DFT results

Calculations on orthorhombic BaBr2 [Pnma] with PET-OMat-S (machine-learned potential) yield a volume per atom of 35.9 Å³ per atom. As measured, BaBr2 (Pnma) has a volume of 33.90 Å³/atom (diffraction).